{"formula": "PdBi", "sg": "P4/nmm", "xc": "optB86b-vdW", "V/N [Å^3/atom]": 24, "measured": "PdBi (P63/mmc): volume 22.04 Å³/atom (diffraction)"}
{"formula": "Ca3Cu4Zn4", "sg": "I-43m", "xc": "DFT-r2SCAN", "hydrogen adsorption energy calculated with the r²SCAN functional [eV]": -0.74, "r²SCAN adsorption energy of CH3 [eV]": 0.11, "difference in adsorption energy (H minus CH3) at the r2SCAN level [eV]": -0.85}
{"formula": "Al2Ge5O13", "sg": "C2/c", "xc": "G₀W₀@r²SCAN", "offset of the lowest direct bandgap above the fundamental bandgap in one-shot GW before excitonic corrections [eV]": 0.00}
{"formula": "CoZr4(AsO4)6", "sg": "P-1", "xc": "r²SCAN+U", "remark": "the magnetic order is undecided", "maximum local magnetic moment [μB]": 2.54, "μ0M [T]": 0.06, "energy of the lowest non-ferromagnetic order relative to the ferromagnetic state [meV per magnetic atom]": 0.0}
{"formula": "CsSbH2", "sg": "Amm2", "xc": "r²SCAN+rVV10", "ρ [g/cc]": 4.00, "energy relative to the most stable decomposition products [meV/atom]": 101, "cohesive energy of the solid [eV/atom]": 2.27}
{"formula": "Mo5Al13", "sg": "C2/m", "xc": "DFT-r2SCAN", "ρ [g/cc]": 5.14, "energy relative to the most stable decomposition products [meV/atom]": 18, "cohesive energy of the solid [eV/atom]": 4.51, "DOS at the Fermi level [per eV per atom]": 0.31}
{"formula": "Co24Ni5", "sg": "I-43m", "xc": "DFT-r2SCAN", "E_f [eV/atom]": 0.1}
{"formula": "(001)-oriented Hf12O23 surface", "sg": "P1", "xc": "DFT-r2SCAN", "remark": "may be polar", "surface formation energy [J m⁻²]": 1.5}
{"formula": "Na2WO4", "sg": "Fd-3m", "xc": "evGW0 from r²SCAN", "minimum direct band gap (evGW0) [eV]": 8.17}
{"formula": "CaYZnSbO6", "sg": "Pc", "xc": "r²SCAN+rVV10", "magnetic moment [Bohr magnetons per atom]": 0.0}
{"formula": "(110)-oriented YFe4P2 surface", "sg": "P42/mnm", "xc": "DFT-r2SCAN", "surface formation energy [J m⁻²]": 1.7}
{"formula": "Ru2PoTe3", "sg": "R-3", "xc": "r²SCAN+rVV10", "E_f [eV/atom]": -0.3}
{"formula": "(10-14)-oriented Mg2Sb4SiI8 surface", "sg": "P3m1", "xc": "r²SCAN+rVV10", "remark": "may be polar", "surface formation energy [J m⁻²]": 0.3}
{"formula": "(103)-oriented CuAl2PN4 surface", "sg": "I-42m", "xc": "r²SCAN+rVV10", "surface formation energy [J m⁻²]": 2.7}
{"formula": "LiCa3AlAs2S2", "sg": "P2/m", "xc": "r²SCAN+rVV10", "incompressibility [GPa]": 60}
{"formula": "Mg4PoSe3", "sg": "R-3m", "xc": "DFT-r2SCAN", "E_f [eV/atom]": -1.2}